As measured, ZrSiO4 (I41/amd) has a shear modulus of 108.92 GPa (zircon, single crystal, 298 K, Hill average from single-crystal elastic constants, ultrasonic pulse), a Young's modulus of 165 GPa (zircon, ceramic, 298 K), a C11 of 423.7 GPa (zircon, single crystal), a C12 of 70.3 GPa (ultrasonic pulse superposition and phase comparison), a C13 of 154 GPa (zircon) and a C33 of 489.6 GPa (zircon).
Task: estimate the rigid-ion Morse (force field) result for zircon (ZrSiO4).
Answer: Hill shear modulus 118.3 GPa, Young's modulus E in the Hill approximation 307.2 GPa, c11 527.9 GPa, c12 113.2 GPa, c13 137.6 GPa and c33 460.3 GPa

Task: estimate the MACE-MPA-0 (machine-learned potential) result for MgZrCo [Cmcm] (remark: doubtful: it relaxed to a cell whose proportions differ from the given one's by over 8%).
Answer: Hill shear modulus 29.18 GPa, Young's modulus E in the Hill approximation 76.23 GPa, ν_VRH 0.306, longitudinal sound speed in the polycrystalline material 4.509 km/s, shear sound speed (polycrystalline) 2.383 km/s and θD from elastic constants 298.3 K

Q: What does PET-OMat-S (machine-learned potential) give for LaCuIn2 [Cmcm, No. 63]?
A: The Hill shear modulus is 24.35 GPa, the Young's modulus E in the Hill approximation is 64.43 GPa, the ν_VRH is 0.323, the longitudinal sound speed in the polycrystalline material is 3.514 km/s, the shear sound speed (polycrystalline) is 1.797 km/s and the θD from elastic constants is 208.4 K.

Q: What does PET-OMat-S (machine-learned potential) give for Fe2CrMn [Immm, No. 71]?
A: The Hill shear modulus is 73.50 GPa, the Young's modulus E in the Hill approximation is 189.8 GPa, the c11 is 278.6 GPa, the c12 is 52.24 GPa, the c13 is 125.4 GPa and the c33 is 202.6 GPa.

Task: estimate the PET-OMat-S (machine-learned potential) result for Ir2Rh3NiPt [P-1, No. 2].
Answer: Hill shear modulus 134.6 GPa, Young's modulus E in the Hill approximation 344.6 GPa, highest Gamma-point phonon wavenumber of the calculated cell 231.8 1/cm, energy relative to the composition-weighted average of Ir2Rh3Pt2 and Ir2Rh3Ni2 in their C2/m forms 0.111 meV/atom, ν_VRH 0.280 and longitudinal sound speed in the polycrystalline material 5.238 km/s

Task: estimate the Stillinger-Weber (force field) result for CdZn2STeSe [Cm, No. 8].
Answer: Hill shear modulus 33.95 GPa, Young's modulus E in the Hill approximation 87.59 GPa, highest Gamma-point phonon wavenumber of the calculated cell 417.7 1/cm, energy relative to the composition-weighted average of CdZn2STe2 and CdZn2SSe2 in their P3m1 forms 4.752 meV/atom, ν_VRH 0.290 and longitudinal sound speed in the polycrystalline material 4.673 km/s

Task: estimate the PBEsol result for In3Ga2AlN6 [R3, No. 146].
Answer: Hill shear modulus 72.46 GPa, Young's modulus E in the Hill approximation 188.4 GPa, c11 253.2 GPa and c12 107.7 GPa

Q: What does SevenNet-l3i5 (machine-learned potential) give for CrNi5 [P4/mmm, No. 123]?
A: The Hill shear modulus is 79.38 GPa, the Young's modulus E in the Hill approximation is 212.6 GPa, the c11 is 361.1 GPa, the c12 is 114.2 GPa, the c13 is 184.8 GPa and the c33 is 289.5 GPa.

Task: estimate the SevenNet-0 (machine-learned potential) result for BaAlNbO5 [C2/c, No. 15].
Answer: Hill shear modulus 51.43 GPa, Young's modulus E in the Hill approximation 134.8 GPa, highest Gamma-point phonon wavenumber of the calculated cell 846.0 1/cm, ν_VRH 0.310, longitudinal sound speed in the polycrystalline material 6.255 km/s and shear sound speed (polycrystalline) 3.283 km/s

Q: What does r²SCAN give for BaHCl2 [P2/m]?
A: The Hill shear modulus is 11.86 GPa, the Young's modulus E in the Hill approximation is 31.74 GPa, the ν_VRH is 0.338, the longitudinal sound speed in the polycrystalline material is 3.736 km/s, the shear sound speed (polycrystalline) is 1.846 km/s and the θD from elastic constants is 211.1 K.

Experiment gives AlAs (F-43m) a shear modulus of 44 GPa and a Young's modulus of 116 GPa.
Q: What does MACE-MPA-0 (machine-learned potential) give for NiAs-type AlAs [P63/mmc]?
A: The Hill shear modulus is 34.79 GPa, the Young's modulus E in the Hill approximation is 91.33 GPa, the c11 is 118.9 GPa, the c12 is 57.58 GPa, the c13 is 58.38 GPa and the c33 is 148.6 GPa.

Q: What does PET-OMat-S (machine-learned potential) give for Na4GaI5 [C2/m]?
A: The Hill shear modulus is 8.24 GPa, the Young's modulus E in the Hill approximation is 21.05 GPa, the ν_VRH is 0.277, the longitudinal sound speed in the polycrystalline material is 2.676 km/s, the shear sound speed (polycrystalline) is 1.486 km/s and the θD from elastic constants is 150.1 K.